{"formula": "Al3GaN4", "sg": "P-43m, No. 215", "xc": "PBE", "average ε∞": 4.911}
{"formula": "BaSrZrSnO6", "sg": "Pmmm, No. 47", "xc": "PBEsol", "average ε∞": 4.528, "directionally averaged long-wavelength refractive index": 2.128}
{"formula": "Mg2SeS", "sg": "P4/mmm, No. 123", "xc": "PBE", "average ε∞": 5.935}
{"formula": "MgZnTe2", "sg": "Cm, No. 8", "xc": "PBEsol", "remark": "doubtful", "average ε∞": 7.301, "directionally averaged long-wavelength refractive index": 2.702}
{"formula": "CdTiO3", "sg": "R3c, No. 161", "xc": "PBEsol", "average ε∞": 6.466, "directionally averaged long-wavelength refractive index": 2.543, "extraordinary minus ordinary refractive index": -0.165}
{"formula": "Ag2TlInI4", "sg": "I422, No. 97", "xc": "PBEsol", "remark": "doubtful", "average ε∞": 7.780, "directionally averaged long-wavelength refractive index": 2.789}
{"formula": "cubic spinel CdIn2O4", "xc": "PBE", "remark": "doubtful", "average ε∞": 5.156, "directionally averaged long-wavelength refractive index": 2.271}
{"formula": "K2TeO3", "sg": "P-3", "xc": "PBEsol", "average ε∞": 2.910, "directionally averaged long-wavelength refractive index": 1.706, "extraordinary minus ordinary refractive index": -0.065}
{"formula": "zincblende BeSe", "xc": "PBEsol", "average ε∞": 6.123, "directionally averaged long-wavelength refractive index": 2.474, "extraordinary minus ordinary refractive index": 0.000, "experiment": "electronic permittivity 6.1"}
{"formula": "Sr4HfTiZr2O12", "sg": "P4/m", "xc": "PBEsol", "average ε∞": 4.959}
{"formula": "rock-salt LiBr", "sg": "Fm-3m", "xc": "PBEsol", "average ε∞": 3.564, "directionally averaged long-wavelength refractive index": 1.888, "extraordinary minus ordinary refractive index": 0.000, "experiment": "electronic permittivity 3.04 (squared refractive index extrapolated from visible to infinite wavelength), refractive index 1.784 (at 589 nm, 298 K)"}
{"formula": "Be2SeS", "sg": "P-4m2, No. 115", "xc": "r2SCAN", "average ε∞": 5.268, "directionally averaged long-wavelength refractive index": 2.295, "extraordinary minus ordinary refractive index": 0.000}
{"formula": "AlInGa4P4As2", "sg": "Cm, No. 8", "xc": "PBEsol", "remark": "doubtful", "average ε∞": 11.18}
{"formula": "MgZn3F8", "sg": "Immm, No. 71", "xc": "r2SCAN", "average ε∞": 2.289, "directionally averaged long-wavelength refractive index": 1.513}
{"formula": "NaLiNb2O6", "sg": "R3, No. 146", "xc": "PBE", "average ε∞": 5.285, "directionally averaged long-wavelength refractive index": 2.299, "extraordinary minus ordinary refractive index": -0.059}
{"formula": "Ti3GeO8", "sg": "P3m1, No. 156", "xc": "PBEsol", "average ε∞": 2.926}